| crystal | symmetry | system | functional | remark | calculated smallest direct gap [eV] | measured |
|---|---|---|---|---|---|---|
| monoclinic SnSi₂O₆ | C2 | - | PBE0@PBE | - | 6.213 | - |
| triclinic Mg₂Zn₂Si₄P₃N₅ | P1 | - | r²SCAN | - | 2.261 | - |
| Al4Se3S | P3m1 | - | DFT-LDA | - | 1.930 | - |
| orthorhombic SrPbZr₂O₆ | Pmm2 | - | GW (G₀W₀@PBEsol) | - | 4.393 | - |
| alpha-Ga₂O₃ | R3̄c | under biaxial strain of +1% in the (0001) plane, other dimensions fixed | DFT-LDA | - | 2.220 | unstrained Ga2O3 (α (corundum), R-3c): smallest direct gap = 5.3 eV |
| In2ScAlN4 | Cm | +2% uniaxial strain along [100], other dimensions held | GGA-PBE | - | 1.226 | - |
| Cu2GaAlS4 | I-4 | +2.25% biaxial strain in the (001) plane | vdW-DF2 | - | 0.771 | - |
| Cs2SnBr3I3 | R3m | -1% biaxial strain in the (11-20) plane | HSE06@PBE | - | 1.374 | unstrained Cs2SnBr3I3 (cubic, Fm-3m): band gap = 1.43 eV |
| orthorhombic In₂AlN₃ | Cmc2₁ | -1.6% (100) biaxial strain | HSE | - | 2.009 | - |
| orthorhombic MgAl₂O₄ | Imma | - | HSE06@PBE | - | 6.583 | - |
| Rb2K3Cl5 | C2/m | -2% biaxial strain in the (001) plane | PBE0@PBE | - | 7.468 | - |
| ScInO3 | P63/mmc | on the lattice of ScGaO3 | HSE | - | 4.831 | - |
| elpasolite Cs₂LiYCl₆ | - | +0.5% (110) biaxial strain | HSE06@PBE | - | 6.548 | unstrained Cs2LiYCl6 (Fm-3m): band gap = 7.5 eV (estimate from optical spectroscopy) |
| ZrSSe | P3m1 | - | r²SCAN | - | 1.566 | - |
| orthorhombic IrHf₂NbO₈ | Cmm2 | - | PBE0@PBE | - | 3.099 | - |
| w-BN | P6₃mc | -1.2% (0001) biaxial strain | GW (G₀W₀@PBE) | - | 10.32 | BN (hexagonal (layered), P63/mmc): smallest direct gap = 6.42 eV (film, 300 K, photocurrent excitation spectroscopy) |
| H₃OBr | - | two-dimensional (2D) nanosheet | HSE | - | 6.481 | - |
| Pb8SSe7 | Amm2 | +2% uniaxial strain along [100] | rev-vdW-DF2 | - | 0.337 | - |
| YTaO4 | P-4m2 | at 2 GPa | GW (G₀W₀@LDA) | - | 4.450 | YTaO4 (C2/c) at ambient pressure: optical gap = 5.0 eV (single crystal, absorption edge from Tauc plots of polarized transmittance) |
| trigonal ordered Si₀.₅Ge₀.₅ | P3m1 | under 1 GPa pressure | HSE | - | 1.184 | - |
| rhombohedral ordered Ge₀.₁₂₅Si₀.₈₇₅ | R3m | uniaxial [0001] strain of +3% | GGA-PBEsol | - | 1.394 | - |
| Sc3AlN4 | Cmmm | -1% uniaxial strain along [001] | GGA-PBEsol | - | 0.179 | - |
| rutile SnO2 | P42/mnm | - | GGA-PBE | - | 0.806 | band gap = 3.5 eV (approximate) |
| rhombohedral Sc₂GeHfO₆ | R3̄ | under 3 GPa pressure | rSCAN | - | 3.052 | - |
| hexagonal PBr₃ | P6₃ | - | HSE06@PBE | - | 4.063 | - |
| PtSe₂ | - | two-dimensional (2D) nanosheet, under an in-plane biaxial strain of +1.2% | GGA-PBE | - | 1.383 | - |
| tetragonal ordered In₀.₅Al₀.₅N | P4/mmm | - | HSEsol | - | 3.576 | In0.5Al0.5N (alloy, wurtzite, P63mc): optical gap = 2.56 eV (film, sputtered on sapphire, degenerate n-type 10^20-10^21 cm-3, Burstein-Moss shifted) |
| monoclinic CaNa₂ZrS₄ | Pc | fixed CaCu₂ZrS₄ cell | HSE | - | 2.317 | - |
| SiS2-type BeBr₂ | - | -3.6% axial strain along [001] at fixed cross-section | HSE06@PBE | - | 6.565 | - |
| hexagonal PbCdSSe | P6₃mc | - | r²SCAN | - | 1.701 | - |
| hexagonal RbCdCl₃ | P6₃mc | - | HSE06@PBE | - | 4.818 | - |
| trigonal WMo₂S₆ | P3m1 | uniaxial [112̄0] strain of -1% | GFN1-xTB (tight binding) | doubtful: it relaxed to a cell whose proportions differ from the given one's by over 8% | 1.107 | - |